Computed values

* Pb2SnCd2Se5 (I4mm): PET-OMat-S (machine-learned potential) lowest q = 0 optical phonon frequency ν_opt (minus sign if imaginary) -36.14 cm^-1
* Y4Pt3Ga (Pmm2): PBEsol density of states N(E) averaged over approximately EF ± 0.2 eV 0.673 states/eV per atom
* Ru7Rh2Ni (P3m1), (0001) in-plane biaxial strain of -4.5%, no out-of-plane cell relaxation: HSE06 density of states N(E) averaged over approximately EF ± 0.2 eV 0.615 states/eV per atom, energy relative to the unstrained structure 152.0 meV atom⁻¹, direction-averaged in-plane stress σip (positive for tension) -47.19 GPa
* GaBN2 (P-6m2), at 4 GPa: rev-vdW-DF2 (remark: doubtful) orientationally averaged effective hole mass (harmonic average) 0.519 m_e
* Mo5Ru3Ni2 (Cm), at a pressure of 5 GPa: r2SCAN+rVV10 density of states N(E) averaged over approximately EF ± 0.2 eV 0.874 states/eV per atom
* Zn4SeSTe2 (Aem2): Stillinger-Weber (force field) bulk elastic modulus 82 GPa
* V2Al (Fmmm): HSEsol calculated energy band gap 0.00 eV
* L12-ordered Au3Cu, (110) biaxial strain, ε = +1%: PBEsol mean atomic volume 16.1 Å³ per atom [observed: unstrained Au3Cu (Pm-3m): volume = 17.07 Å³/atom (diffraction)]